Simulation summary

## LuB3 (space group Pbam, #55)
r²SCAN results
bulk modulus B: 158 GPa

## boron nitride (space group F-43m, #216)
r²SCAN results
bulk modulus B: 392 GPa
expt.: bulk modulus 377 GPa (synchrotron powder diffraction in a diamond anvil cell to 66 GPa)

## CoRe4V3 (space group Im-3m, #229)
r²SCAN results
bulk modulus B: 299 GPa

## beta-tellurium(VI) oxide
r²SCAN+rVV10 results
bulk modulus B: 118 GPa

## MnP-type nickel monosilicide
r²SCAN results
bulk modulus B: 181 GPa
expt.: bulk modulus 165 GPa (powder, 300 K, synchrotron X-ray diffraction in a diamond anvil cell)

## TiTa3V8B8C4 (space group Cmmm)
PBEsol results
bulk modulus B: 297 GPa

## InGaTeO6 (space group P42nm)
r²SCAN+rVV10 results
bulk modulus B: 203 GPa

## Sc6In2O (space group P-3m1)
r²SCAN results
bulk modulus B: 81 GPa

## rutile germanium oxide (space group P42/mnm, #136)
r²SCAN results
bulk modulus B: 252 GPa
expt.: bulk modulus 265 GPa (rutile, single crystal, isothermal, K' assumed 4, diamond anvil cell XRD)

## Ta2Hf3C4 (space group P-3m1, #164)
r²SCAN results
bulk modulus B: 254 GPa

## rock-salt hafnium monocarbide
r²SCAN results
bulk modulus B: 246 GPa
expt.: bulk modulus 243 GPa (rock salt, single crystal, from measured single-crystal elastic constants)

## FeMnN2 (space group P-3m1, #164)
r²SCAN results
bulk modulus B: 200 GPa